DFT results

tetragonal Cu3CoTi4 (P4mm) by vdW-DF-cx (remark: doubtful: it includes the strain energy of another functional's geometry) => formation energy -0.15 eV per atom
cubic CrNb3C4 (Pm-3m) by GGA-PBEsol => formation energy -0.39 eV per atom
orthorhombic Al2Ti (Cmmm), (100) biaxial strain, ε_∥ = -3%, ε_⊥ = 0 by r²SCAN => nearest-neighbor distance averaged over all atoms 2.673 Å, minimum distance from Al to its nearest neighbors 2.667 Å, maximum distance from Al to its first-shell neighbors 2.808 Å
Nb3Mo3RuIr (Pmm2) by rev-vdW-DF2 => electronic DOS in a window of about ±0.2 eV centered on the Fermi energy 0.988 states/eV per atom
trigonal Pt2HfS5Se (P3m1) by rVV10 (remark: without LO-TO splitting) => highest Γ-point phonon frequency 317 1/cm
RuGa2 (Fddd), at 9 GPa by r²SCAN => cell volume per atom 13.4 Å³ per atom
monoclinic InK5O4 (P2/m) by r²SCAN => K-site bond distance averaged over the first neighbor shell 2.804 Å
Mg2CdHgSe4 (I-42m) by GGA-PBEsol (remark: doubtful) => static dielectric constant 10.9
orthorhombic ZnAgPt2 (Pmmm) by LDA => cell volume per atom 14.6 Å³ per atom
rock salt ZrN, biaxial ε_∥ = -2.4%, (111) plane by HSE06 => lowest Γ-point phonon frequency excluding acoustic modes (imaginary reported as negative) 528.2 1/cm
cubic Zn2AuTi (F-43m) by LDA => cell volume per atom 14.6 Å³ per atom
PdPtBr6 (R-3) by PET-MAD-S 1.6 (machine-learned potential) => arithmetic mean of the Voigt and Reuss shear moduli 15.19 GPa, isotropic Young's modulus in the Voigt–Reuss–Hill (VRH) scheme 40.17 GPa, C11 51.41 GPa, C12 20.35 GPa, C13 32.89 GPa, C33 81.60 GPa
orthorhombic AuRhIr2Ba2B4 (C222) by rev-vdW-DF2 => cell volume per atom 17.5 Å³ per atom
monoclinic SnGe (C2/m) by GFN1-xTB (tight binding) (remark: without LO-TO splitting) => highest Γ-point phonon frequency 262 1/cm
trigonal Mo3Ru4Nb2 (P-3m1) by GGA-PBEsol => cell volume per atom 15.1 Å³ per atom
TiSiC2 (P-4m2) by GGA-PBEsol => lowest Γ-point phonon frequency excluding acoustic modes (imaginary reported as negative) 256.1 1/cm
alpha-quartz GeO2 (P3_121) by WC (remark: without LO-TO splitting) => highest Γ-point phonon frequency 847 1/cm [experimental value: highest zone-centre phonon 960 cm⁻¹ (Raman)]
zinc-blende GaP (F-43m) by MN12-SX => calculated band gap 2.16 eV [experimental value: band gap 2.26 eV (approximate)]
tetragonal AgNi2Pt3 (P4/mmm) by GGA-PBEsol (remark: without LO-TO splitting) => highest Γ-point phonon frequency 249 1/cm
rhombohedral Te2As2S (R-3m) by LDA (VWN) (remark: doubtful) => direction-averaged hole mass m_h (harmonic mean) 0.337 m_e
Ca2IrH5 (I4mm) by HSE12s (remark: doubtful) => m_e* 0.58 m_e
monoclinic Sc2TeSe3 (Cm) by PET-OMat-S (machine-learned potential) => frequency of the highest optical mode at Γ in the computed cell 236.4 1/cm, mixing energy relative to ScTe2 and ScSe2 in the Immm structure -8.096 meV per atom
AlBP2 (R3m), at 6 GPa by PET-OMat-S+D3(BJ) (machine-learned potential) (remark: without LO-TO splitting) => highest Γ-point phonon frequency 750 1/cm
tetragonal Ge4SeTe3 (P4/mmm) by LDA (remark: doubtful: the gap is so narrow that the bands may be crossed or inverted) => calculated band gap 0.04 eV
cubic Ni4MnSc (F-43m) by HSE03 => electronic DOS in a window of about ±0.2 eV centered on the Fermi energy 0.422 states/eV per atom, spin polarization near the Fermi level -46.04 %, largest atomic spin magnetic moment 4.347 μB
rhombohedral Sn2ZnMnO6 (R3) by MACE-MPA-0 (machine-learned potential) => arithmetic mean of the Voigt and Reuss shear moduli 41.53 GPa, isotropic Young's modulus in the Voigt–Reuss–Hill (VRH) scheme 113.8 GPa, C11 264.7 GPa, C12 138.9 GPa, C13 88.66 GPa, C33 186.1 GPa
Rb3BAs2 (C2/c), at 1.5 GPa by HSE06 => calculated direct band gap 2.416 eV
tetragonal Mg3BeSe4 (I-42m) by GGA-PBEsol => lowest Γ-point phonon frequency excluding acoustic modes (imaginary reported as negative) 80.89 1/cm, mean high-frequency relative permittivity 5.160, direction-averaged n(0) 2.271, linear birefringence (e-ray index minus o-ray index) -0.007
La2Al2SeS3 (Pm) by AM05 => cell volume per atom 21.3 Å³ per atom
orthorhombic HRhS2 (Pmn2_1), biaxial ε_∥ = +2%, (010) plane by PET-OMAD-S+D3(BJ) (machine-learned potential) (remark: doubtful: it relaxed to a cell whose proportions differ from the given one's by over 8%) => lowest Γ-point phonon frequency excluding acoustic modes (imaginary reported as negative) 101.8 1/cm
AlGaNP (P1), +1.5% uniaxial strain along [100] by HSE06 => strain-induced change in total energy 1.775 meV per atom, σ (uniaxial, tension positive) 2.525 GPa
wurtzite CdTe (P63mc) by GGA-PBEsol (remark: doubtful) => mean high-frequency relative permittivity 8.665, direction-averaged n(0) 2.944 [experimental value: CdTe (F-43m): refractive index 2.6 (approximate); CdTe (phase not stated): electronic permittivity 7.2 (80 K)]